DFT results

| crystal | space group | system | functional | remark | calculated band gap [eV] | expt. |
|---|---|---|---|---|---|---|
| orthorhombic Al2 N3 Y1 | #44 | - | SCAN+rVV10 | - | 2.2 | - |
| rhombohedral Ba3 O1 S4 Si1 | #160 | in the unit cell of Ba$_{3}$GeS$_{4}$O | MN12-SX | - | 3.5 | - |
| trigonal Hf1 Pt1 S6 Ti1 | #156 | - | evGW0@PBEsol | - | 1.3 | - |
| tetragonal Ga1 Mn1 Sn1 | #107 | - | DFT-PBEsol | not the ground state | 0.0 | - |
| monoclinic Bi1 Cd1 I1 S2 | #12 | in the unit cell of MgBiS$_{2}$I | DFT (LDA) | - | 1.5 | - |
| cubic ordered In$_{0.25}$Al$_{0.75}$Sb | #215 | pressure: 2 GPa | evGW0@r2SCAN | - | 1.5 | - |
| CuSc4AlTe8 | P-42m | - | DFT-HSE06 | - | 1.9 | - |
| rhombohedral Au1 Bi1 S2 | #166 | biaxial ε$_{∥}$ = +1.5%, (0001) plane | WC | - | 0.5 | - |
| YCuSTe | R-3m | - | DFT-r2SCAN | - | 1.4 | - |
| TiSn2Se6 | C2/m | -3.6% uniaxial strain along [010] | DFT (LDA) | - | 0.0 | - |
| cubic C4 Nb3 Zr1 | #221 | - | SCAN+rVV10 | - | 0.0 | - |
| tetragonal Cu1 Li2 Ni5 | #139 | - | DFT-HSE06 | - | 0.0 | - |
| rhombohedral Al2 As1 Bi1 | #160 | in the unit cell of Al$_{2}$AsSb | B3PW91 | - | 1.0 | - |
| orthorhombic BeSiN$_{2}$ | - | biaxial ε$_{∥}$ = -1.6%, (001) plane | DD-RSH-CAM | - | 7.5 | - |
| MgTe | Fm-3m | +4.5% biaxial strain in the (111) plane | LAK | - | 0.5 | unstrained MgTe (phase not stated): band gap = 3.49 eV |
| rock-salt MgSe | #225 | - | QSGW | - | 3.6 | MgSe (zinc blende, F-43m): band gap = 4.05 eV (300 K) |
| cubic C4 Ta1 Zr3 | #221 | - | DFT (LDA) | - | 0.0 | - |
| rhombohedral ordered CaSe$_{0.25}$Te$_{0.75}$ | #160 | - | HISS | - | 3.8 | - |
| orthorhombic Bi1 Ga2 O8 P1 | #65 | - | DFT-PBEsol | - | 0.0 | - |
| tetragonal Cu1 Ru2 | #139 | - | HISS | - | 0.0 | - |
| In3Al2N3P2 | Cm | - | r2SCAN+D3(BJ)-ATM | doubtful: the gap is so narrow that the bands may be crossed or inverted | 0.1 | - |
| post-perovskite CaPtO$_{3}$ | - | - | r2SCAN+D3(BJ)-ATM | - | 1.7 | - |
| hexagonal F2 H1 K1 | #194 | - | GW (G0W0@PBE) | - | 11.1 | - |
| bixbyite In2O3 | Ia-3 | +2.4% biaxial strain in the (001) plane | evGW0@PBEsol | - | 1.6 | unstrained In2O3 (Ia-3): band gap = 2.93 eV (single crystal, photoelectron spectroscopy) |